Calculated properties

* La2TlN (Cmcm), (130) surface: r2SCAN surface energy 0.79 J/m²
* WO3 (P4/nmm): DD-r2SCANH with spin-orbit coupling calculated band gap 2.09 eV [experiment: WO3 (P21/c): band gap = 2.6 eV (n-type)]
* Hg2ZnSe3 (Cc), anion: Se: r2SCAN+rVV10 hydrolysis energy (forming H2Se) 0.48 eV per H₂O
* SbSiTe3(0001) slab (R-3): r2SCAN+rVV10 semilocal EA 4.02 eV, ionisation energy I at the semilocal level 4.60 eV
* Ag16Zn8CoSn7Te8S24 (Cm): HSE06 calculated band gap 0.00 eV
* MgP4(100) slab (P2_1/c): r2SCAN ionization energy 4.20 eV
* YMn2O5 (Pbam): HSE06 volume per atom 10.8 Å³/atom
* CdGa2O4 spinel: r2SCAN enthalpy of formation -1.86 eV per atom [experiment: formation enthalpy = -324.1 kcal/mol, or -2.008 eV/atom (298 K)]
* Sr2Fe2Ge2N (C2/m): r2SCAN volume per atom 19.6 Å³/atom
* keatite (SiO2) (P43212), (101) surface: band alignment in G0W0 (on r2SCAN's bands) G₀W₀ ionization energy (IE) of the lowest-energy facet 10.87 eV, EA (G0W0, most stable surface) 1.33 eV [experiment: SiO2 (amorphous): ionisation energy = 9.4 eV, electron affinity = 0.9 eV (298 K)]
* LiZnP(110) slab (F-43m): r2SCAN+rVV10 ionization energy 4.19 eV
* Tb3Ni6Al2(110) slab (Im-3m), spin-restricted: r2SCAN surface energy 1.49 J/m²
* Zr7Pd3 (P6_3mc): r2SCAN incompressibility 87 GPa
* ErPd3Zn2 (P-3m1): r2SCAN mass density 10.65 g/cc, decomposition energy ΔEd (compound minus competing phases) 47 meV per atom, DOS at the Fermi level 0.38 per eV per atom
* Ti3CuN (Cmcm), (001) surface: r2SCAN surface energy 2.31 J/m²
* ReSi (P213), (201) surface: r2SCAN work function φ 4.78 eV
* MgHg2Cd2Se5 (I-4m2), Li interstitial (Li_i): the study of a defect (r2SCAN+rVV10, against HSE06's band edges) mid-gap defect formation energy in the most favourable chemical-potential limit -0.04 eV, midgap interstitial formation energy E_form relative to the elemental phase -1.92 eV
* γ-Sr2GeSe4, start: r²SCAN: GW (G0W0@r2SCAN) calculated band gap 3.39 eV [experiment: band gap = 2.0 eV (optical)]
* MnPt3 (I4/mmm): r2SCAN volume per atom 15.0 Å³/atom [experiment: MnPt3 (Pm-3m): volume = 14.80 Å³/atom (diffraction)]
* Ti11HgB24(01-11) slab (R-3m): r2SCAN surface energy 2.69 J/m²
* Cu2CdSiSeS3 (Cm): DD-r2SCANH with spin-orbit coupling DD-r²SCANH Eg(min. direct) − Eg(fundamental) 0.00 eV
* Cu2HgSnSe2S2 (C2), H interstitial (H_i): the study of a defect (r2SCAN, against HSE06's band edges) mid-gap defect formation energy in the most favourable chemical-potential limit 1.11 eV
* ordered Ta1.5Nb0.5S3 (P6_322): r2SCAN maximum local magnetic moment 1.13 μB, μ0M 0.00 T, energy of the lowest non-ferromagnetic order relative to the ferromagnetic state -18 meV per magnetic atom
* CaCd3S4 (P-43m): r2SCAN+rVV10 mass density 3.98 g/cc, decomposition energy ΔEd (compound minus competing phases) 110 meV per atom, cohesive energy Ec 3.41 eV per atom